Simulation summary

According to MACE-MPA-0 (machine-learned potential), rhombohedral V2Hf3N5 (R-3m, #166) has a Hill shear modulus of 114.9 GPa, a Young's modulus E in the Hill approximation of 297.4 GPa, an elastic constant C11 of 399.0 GPa, an elastic constant C12 of 163.1 GPa, an elastic constant C13 of 165.3 GPa and an elastic constant C33 of 384.1 GPa. According to DFT (PBEsol), NiTi2 (Fm-3m) has a volume of 16 Å³/atom. As measured, NiTi2 (Fd-3m) has a volume of 15.11 Å³/atom (diffraction). At the PET-MAD-S 1.6 (machine-learned potential) level, orthorhombic AlAg (Pmmn, #59) (+2.4% isotropic strain within the (010) plane) shows a lowest q = 0 optical phonon frequency ν_opt (minus sign if imaginary) of 94.15 cm⁻¹. According to RPBE, alpha-cristobalite SiO2 (remark: doubtful: it includes the strain energy of another functional's geometry) has an energy relative to anatase of -320.5 meV atom⁻¹. According to DFT (PBEsol), tetragonal Si3GeSn2 (I-4m2, #119) (+2.25% shear deformation between [001] and [110]) has an E_strained − E_unstrained of 2.042 meV atom⁻¹ and a τ of 1.175 GPa. At the optB88-vdW level, B2 RhZn (remark: without LO-TO splitting) shows a highest Γ-point phonon frequency of 215 cm⁻¹. According to DFT (LDA), cubic AgLi3 (Fm-3m, #225) (+2.4% (001) biaxial strain, out-of-plane dimension fixed) has a calculated VBM–CBM gap of 0.0 eV. According to DFT (PBE), hexagonal Pt6GeSi2 (P-62m, #189) (+2% (0001) biaxial strain, out-of-plane dimension fixed) has a near-Fermi-level density of states (DOS, window half-width ≈ 0.2 eV) of 0.225 states/eV per atom and a direction-averaged in-plane stress σip (positive for tension) of 6.956 GPa. According to PET-OMat-S (machine-learned potential), orthorhombic AlNb (Cmmm, #65) has a volume of 17 Å³/atom. At the DFT (PBEsol) level, monoclinic Ru3PdGe2Si2 (Pm, #6) shows a volume of 14 Å³/atom. At the DFT (PBEsol) level, HfZrN2 (P-6m2) (-1.6% uniaxial strain along [1-100]) shows a volume of 11 Å³/atom. At the PBE0@PBE level, Zr3N2O3 (Cmcm) (+1% uniaxial strain along [001], other dimensions held) shows a calculated VBM–CBM gap of 5.0 eV. At the PBE+U level, trigonal Mn4Ir2O9 (P-3c1, #165) shows a cell parameter a of 5.264 Å and a lattice constant c of 14.26 Å. At the HSE06@PBE level, trigonal Zn8CdMgSe10 (P3m1, #156) shows a calculated VBM–CBM gap of 1.9 eV. According to DFT (r2SCAN), BaPbTi2O6 (Pmm2) (+1% uniaxial strain along [001]) (remark: doubtful) has a harmonic mean of the directional hole effective masses of 0.907 m_0. At the DFT (LDA) level, monoclinic CuP2 (P21/c, #14) (uniaxial ε_[010] = +2.4%, ε⊥ = 0) (remark: doubtful) shows a harmonic mean of the directional hole effective masses of 0.407 m_0.